Simulation summary

1. N4Ni3 (Fd-3m, no. 227): DFT-PBEsol E_form 0.50 eV atom⁻¹
2. CrFeCo2N4 (Cm), -1% biaxial strain in the (001) plane: DFT-PBEsol electronic density of states near the Fermi level (within about 0.2 eV) 0.705 states/eV per atom, energy difference ΔE with respect to the unstrained lattice 1.518 meV per atom, direction-averaged in-plane stress σ_ip (positive for tension) -2.437 GPa
3. AlB3N4 (Pmm2, no. 25), pressurized to 1 GPa: HSE06+D3(BJ) theoretical band gap 3.65 eV
4. Al5CuMoTa (P4/mmm, no. 123): EAM (force field) (remark: without LO-TO splitting) highest optical phonon frequency at Γ 296 cm^-1
5. Al4CuTi (Amm2, no. 38), biaxial ε_∥ = -0.5%, (001) plane: DFT-PBE atomic volume 15.1 Å^3/atom
6. rhombohedral FeLaO3, spin-polarized, FM: WC (remark: doubtful: it includes the strain energy of another functional's geometry) E_form -2.59 eV atom⁻¹; vs expt.: FeLaO3 (Pnma): formation enthalpy -1374 kJ/mol (298 K)
7. GeO4Si (Cmmm, no. 65), +1.5% uniaxial deformation along [001]: PET-OMAD-S (machine-learned potential) atomic volume 8.7 Å^3/atom
8. Al3Co (P4/mmm, no. 123): DFT (r2SCAN) atomic volume 13.7 Å^3/atom
9. GaIn2Sb3 (Imm2, no. 44): DFT-PBEsol K_0 45 GPa
10. Te2W, nanosheet: r2SCAN+rVV10 theoretical lowest direct band-gap energy E_dir 1.180 eV
11. C2NbSi (R3m, no. 160): PET-OMAD-S (machine-learned potential) lowest zone-center optical phonon frequency (negative if imaginary) 141.0 cm^-1
12. CuCdScO3 (P3m1): SCAN theoretical band gap 0.00 eV
13. AlO3Ti (R3c, no. 161): MS2 electronic density of states near the Fermi level (within about 0.2 eV) 0.550 states/eV per atom, spin polarization P close to the Fermi level 100 %, largest single-site spin moment (m_max) 0.935 μ_B
14. O2PbSnTe (I4mm, no. 107): MACE-MPA-0 (machine-learned potential) atomic volume 20.6 Å^3/atom
15. Au3S2TaTe2 (Cmm2, no. 35), biaxial ε_∥ = -2.4%, (010) plane: SCAN electron effective mass 0.24 m0
16. AlB2N3 (P6_3/mcm, no. 193): DFT (LDA) lowest zone-center optical phonon frequency (negative if imaginary) -25.32 cm^-1